Calculated properties

## HfSn3S8 (P2/m, No. 10), (001)-plane biaxial strain: +1%
PBE+D3(BJ) results
a: 6.417 Å
cell length b: 3.681 Å
lattice parameter c: 11.52 Å
ρ_calc: 4.829 g/cm³
average nearest-neighbor distance: 2.573 Å
minimum distance from Sn to its nearest neighbors: 2.573 Å

## Ga5AlN6 (Cm, No. 8), (001)-plane biaxial strain: -0.8%
PBEsol results
a: 11.59 Å
cell length b: 3.144 Å
lattice parameter c: 7.570 Å
ρ_calc: 5.731 g/cm³
average nearest-neighbor distance: 1.921 Å
minimum distance from Al to its nearest neighbors: 1.892 Å

## ordered W0.25Mo0.75Te2 (Pmm2, No. 25), (010)-plane biaxial strain: +1.6%, cell clamped out of plane
HSE06@PBE results
calculated Eg (direct): 1.329 eV

## α-Cr, at 9 GPa
r2SCAN results
atomic volume: 11 Å³ per atom
experimental value: Cr (Im-3m) at ambient pressure: volume 11.99 Å³/atom (diffraction)

## Sc2InN3 (I4/mmm, No. 139)
AM05 results
remark: doubtful: it includes the strain energy of another functional's geometry
ΔHf: -1.4 eV per atom

## CrTi4NbN6 (P-3m1)
PET-OMat-S (machine-learned potential) results
min. optical phonon freq. at Γ (imag. as negative): 84.88 cm^-1

## ReSb4 (P-1, No. 2), (100)-plane biaxial strain: +1%, cell clamped out of plane
PBE results
mean density of states in a window of roughly ±0.2 eV centred on EF: 0.368 states/eV per atom

## LuCo3Ag2 (P6/mmm, No. 191)
PBEsol results
magnetic moment per atom: 0.7 Bohr magnetons per atom

## ordered In0.5Al0.5P0.5As0.5 (R3m, No. 160), (10-10)-plane biaxial strain: +2%
GFN1-xTB (tight binding) results
energy difference ΔE with respect to the unstrained lattice: 5.259 meV atom⁻¹
average in-plane stress (tensile positive): 1.816 GPa

## rock-salt ZnO
LDA results
ρ_calc: 7.165 g/cm³
average nearest-neighbor distance: 2.113 Å
a: 4.225 Å
mean distance between the zinc site and the 6 closest atoms: 2.113 Å
experimental value: density 6.91 g/cm³ (rock salt), a = 4.28 Å (NaCl type)

## NbWCo4 (F-43m, No. 216), -1.5% [110] uniaxial strain
PBEsol results
magnetic moment per atom: 0.1 Bohr magnetons per atom

## TaMoSe4, sheet
rev-vdW-DF2 results
WF: 5.6 eV

## ordered Ta0.5Nb0.5As0.375P0.625 (Pm, No. 6), -0.8% [100] uniaxial strain
PBE results
d_max from Ta to its first coordination shell: 2.631 Å
avg. transverse strain εT: 0.264 %

## Ti2CoNiSi2 (Amm2, No. 38), (010)-plane biaxial strain: +1.5%
MACE-MPA-0 (machine-learned potential) results
energy difference ΔE with respect to the unstrained lattice: 4.798 meV atom⁻¹
average in-plane stress (tensile positive): 3.835 GPa

## ordered MoS1.5Te0.5 (Imm2, No. 44), (010)-plane biaxial strain: +0.75%
PBE+D3(BJ) results
energy difference ΔE with respect to the unstrained lattice: 1.379 meV atom⁻¹
average in-plane stress (tensile positive): 1.703 GPa

## Li3Ag (Fm-3m)
PBEsol results
atomic volume: 16 Å³ per atom